DFT results

## FeGe2 (iron germanide) in C2/m
HSEsol results
density of states within about 0.2 eV of the Fermi level: 0.244 states/eV per atom
spin polarisation near the Fermi level: -8.22 %
largest spin moment on one atom: 1.759 μB
expt.: FeGe2 (I4/mcm): ordered moment 1.2 μB (for Fe)

## Ga4Fe4C in I4/mmm
DFT-PBEsol results
density of states within about 0.2 eV of the Fermi level: 1.014 states/eV per atom
spin polarisation near the Fermi level: -52.61 %
largest spin moment on one atom: 1.631 μB

## BaPbNCl in Pmm2, 6 GPa
vdW-DF3-opt1 results
density of states within about 0.2 eV of the Fermi level: 0.220 states/eV per atom
mean Fermi velocity: 4.808 10⁵ m/s

## Ti2W3Ni in C2, at 4 GPa
DFT-r2SCAN results
density of states within about 0.2 eV of the Fermi level: 0.826 states/eV per atom

## InB3P4 in P3m1
SOGGA results
density of states within about 0.2 eV of the Fermi level: 0.175 states/eV per atom

## Ta-Pd compound Ta4Pd in I4/m
DFT-r2SCAN results
density of states within about 0.2 eV of the Fermi level: 0.830 states/eV per atom

## TlGeTe3 in P-31m
r2SCAN+rVV10 results
density of states within about 0.2 eV of the Fermi level: 0.367 states/eV per atom

## Sr-Ir-Rh-Zn compound Sr2IrRhZn4 in Amm2, shear strain of +1.12% between the [001] and [100] directions
MS0 results
density of states within about 0.2 eV of the Fermi level: 0.496 states/eV per atom

## Ti4Ni in I4/m
DFT-r2SCAN results
remark: doubtful: the average over energy may be far from the value at the Fermi level itself, and can even change the other way
density of states within about 0.2 eV of the Fermi level: 1.234 states/eV per atom

## Mo2Ag3Co3 in Amm2, on the lattice of Mo2Ru3Co3
TM results
density of states within about 0.2 eV of the Fermi level: 1.066 states/eV per atom

## Mg6BiSbN in F-43m, (001) plane strained biaxially by +2%
DFT-PBEsol results
density of states within about 0.2 eV of the Fermi level: 0.367 states/eV per atom
energy relative to the unstrained cell: 1.583 meV/atom
mean in-plane stress, positive in tension: 0.695 GPa

## MoRu in Pm-3m
DFT-PBEsol results
density of states within about 0.2 eV of the Fermi level: 2.103 states/eV per atom
mean Fermi velocity: 3.339 10⁵ m/s
spin polarisation near the Fermi level: 7.44 %
largest spin moment on one atom: 0.141 μB

## Zr-Hf-Co compound ZrHf4Co in P4/mmm
r2SCAN+rVV10 results
density of states within about 0.2 eV of the Fermi level: 1.006 states/eV per atom

## UAl3 in Pm-3m, +0.75% uniaxial strain along [001]
TM results
remark: not the ground state
density of states within about 0.2 eV of the Fermi level: 0.998 states/eV per atom
spin polarisation near the Fermi level: 54.05 %
largest spin moment on one atom: 2.071 μB
energy relative to the unstrained cell: 0.371 meV/atom
uniaxial stress, positive in tension: 0.930 GPa

## Hf2Nb2B3 (hafnium niobium boride) in C2/m, +2% biaxial strain in (001), no Poisson relaxation
DFT-PBEsol results
density of states within about 0.2 eV of the Fermi level: 0.480 states/eV per atom
energy relative to the unstrained cell: 13.04 meV/atom
mean in-plane stress, positive in tension: 7.422 GPa

## Hf3SiC in Cmcm
BLYP results
density of states within about 0.2 eV of the Fermi level: 0.532 states/eV per atom

## Ba-Au compound Ba2Au3 in R-3m
DFT-r2SCAN results
density of states within about 0.2 eV of the Fermi level: 0.517 states/eV per atom

## Cu5WSi4 (copper tungsten silicide) in P4/mmm
r2SCAN+rVV10 results
remark: doubtful
density of states within about 0.2 eV of the Fermi level: 0.431 states/eV per atom

## PdPtCoTe6 (palladium platinum cobalt telluride) in P312
BLYP results
density of states within about 0.2 eV of the Fermi level: 0.359 states/eV per atom

## Mg-Y-Ag compound MgYAg2 in P63/mmc
r2SCAN+rVV10 results
density of states within about 0.2 eV of the Fermi level: 0.690 states/eV per atom

## Hf-Zn-Ga compound HfZnGa in P63/mmc
DFT (LDA) results
density of states within about 0.2 eV of the Fermi level: 0.363 states/eV per atom

## Au5Zn in P-62m
r2SCAN+D4 results
density of states within about 0.2 eV of the Fermi level: 0.266 states/eV per atom

## Y-Lu-Pt-In compound YLuPt2In4 in Amm2
DFT-r2SCAN results
density of states within about 0.2 eV of the Fermi level: 0.361 states/eV per atom

## Ti-In compound Ti3In5 in Pmmm
MVS results
density of states within about 0.2 eV of the Fermi level: 0.552 states/eV per atom